rhombohedral Li2CdZnP2 (R3m), (11-20) surface, d_slab = 6.3 Å; WC; CBM depth below vacuum 3.44 eV
orthorhombic ZrTiSi2 (Pmn21); GGA-PBE; ΔH_f -0.84 eV per atom
TaWMo2Si8 (Pmmm), neutral O interstitial, 24-atom cell; AM05; average DOS within approximately ±0.4 eV of the Fermi level 0.204 states/eV per atom
hexagonal perovskite RbNiCl3, neutral Ni vacancy (V_{Ni}), 30-atom supercell; rev-vdW-DF2+U; cell spin magnetic moment 8 μ_B; largest on-site spin moment 1.690 μ_B
orthorhombic InGaPAs (Pmm2), substitutional Sn on the In site (Sn_{In}), site fraction 1/8; r2SCAN meta-GGA; calculated maximum gap around the Fermi energy 0.422 eV; calculated energy of the lowest unoccupied state relative to the highest occupied state 0.000 eV
tetragonal LaTi2TaO8 (I-4m2), (100) surface, d_slab = 10.6 Å; GGA-PBE; CBM depth below vacuum 3.99 eV
nickeline (NiAs) (P63/mmc); PET-OMat-S (machine-learned potential); volume 14.4 A^3/atom; vs experiment: volume 14.07 Å³/atom (diffraction)
tetragonal InGa4As5 (I-4); PET-MAD-S 1.6+D3(BJ) (machine-learned potential); Hill-averaged shear modulus G_H 37.43 GPa; E_VRH 93.70 GPa; elastic stiffness coefficient c11 105.0 GPa; elastic stiffness coefficient c12 37.22 GPa; elastic stiffness coefficient c13 46.27 GPa; elastic stiffness coefficient c33 96.75 GPa
rock-salt SnSe (Fm-3m); PET-OMat-S (machine-learned potential); volume 27.8 A^3/atom; vs experiment: volume 27.27 Å³/atom (diffraction)
cotunnite PbF2, (001) surface, d_slab = 3.9 Å; GGA-PBE; surface formation energy 0.16 J m⁻²
tetragonal YPtZn (I4mm); MACE-MPA-0 (machine-learned potential); volume 19.8 A^3/atom
monoclinic Mg2CdZn2O5 (Cm), substitutional Y on the Mg site (Y_{Mg}) (site 2 of 2), dopant: Y, 16.7%; GGA-PBEsol; calculated maximum gap around the Fermi energy 1.075 eV; calculated energy of the lowest unoccupied state relative to the highest occupied state 0.000 eV
orthorhombic TaW3Si8 (Fmmm), substitutional Al on the Si site (Al_{Si}) (next to 5 Si, 1 Ta and 4 W), site fraction 1/16; r2SCAN meta-GGA; average DOS within approximately ±0.4 eV of the Fermi level 0.237 states/eV per atom
La2YLuO6 (P3m1); GGA-PBEsol (remark: doubtful: it includes the strain energy of another functional's geometry); ΔH_f -3.45 eV per atom
rhombohedral GeSnSSe (R3m), neutral Ge vacancy (V_{Ge}), 28-atom cell, μ_i = μ_i(pure element); MACE-MPA-0 (machine-learned potential); ΔE_f 0.19 eV
TaNbC2 (P4/mmm), neutral Nb vacancy, 32-atom cell, from the pure elements; revTPSS (remark: doubtful: it includes the strain energy of another functional's geometry); ΔE_f 4.44 eV
B1 RbBr, substitutional S on the Br site (S_{Br}), dopant: S, 12.5%; HSE06+D3(BJ); calculated maximum gap around the Fermi energy 2.879 eV; calculated energy of the lowest unoccupied state relative to the highest occupied state 1.439 eV; cell spin magnetic moment 1 μ_B; largest on-site spin moment 0.515 μ_B; vs experiment: undoped RbBr (rocksalt, Fm-3m): band gap 7.4 eV
rhombohedral Na2TaNbO6 (R3); GGA-PBE; Hill-averaged shear modulus G_H 55.39 GPa; E_VRH 142.6 GPa; elastic stiffness coefficient c11 208.6 GPa; elastic stiffness coefficient c12 68.34 GPa; elastic stiffness coefficient c13 64.41 GPa; elastic stiffness coefficient c33 196.3 GPa
spinel CdCr2S4 (Fd-3m), neutral Cr vacancy (V_{Cr}), 28-atom supercell; r2SCAN meta-GGA; cell spin magnetic moment 18 μ_B; largest on-site spin moment 2.800 μ_B
orthorhombic GeSi2N4 (Imma), neutral Ge vacancy (V_{Ge}), 56-atom supercell; r2SCAN meta-GGA; average outward breathing displacement of the defect's nearest neighbours 0.068 Å; maximum change in position of a host atom 0.133 Å
hexagonal Mg3La3Tl2Ga (P-6); PET-OMat-S (machine-learned potential); Hill-averaged shear modulus G_H 28.65 GPa; E_VRH 71.15 GPa; maximum zone-centre vibrational frequency of the computational cell 219.5 1/cm; enthalpy of mixing ΔH_mix from the P-62m end members MgLaTl and MgLaGa 2.156 meV/atom
YSc4AlN6 (Pm); PET-MAD-S 1.6+D3(BJ) (machine-learned potential); volume 11.3 A^3/atom
ZrNCl, two-dimensional (2D) nanosheet; GGA-PBEsol; IP 6.64 eV
β-Cu2HgI4 (I-42m); GGA-PBE; unit cell dimension a 6.156 Å; lattice parameter c 12.91 Å; volumetric mass density 5.669 g/cm3; average nearest-neighbour interatomic distance 2.672 Å; min. internuclear distance 2.635 Å; vs experiment: a = 6.067, c = 12.227 Å (298 K, powder neutron diffraction), density 6.116 g/cm³ (tetragonal (red))